{"formula": "MgGeO₃", "sg": "P4mm", "xc": "mBJ", "calculated direct band gap [eV]": 4.327, "experiment": "MgGeO3 (Pbca): optical gap = 5.68 eV (polycrystal, 295 K, diffuse reflectance)"}
{"formula": "MgZnSe2", "sg": "P63mc", "case": "at 4 GPa", "xc": "DFT (LDA)", "dilatation ΔV/V [%]": -5.702}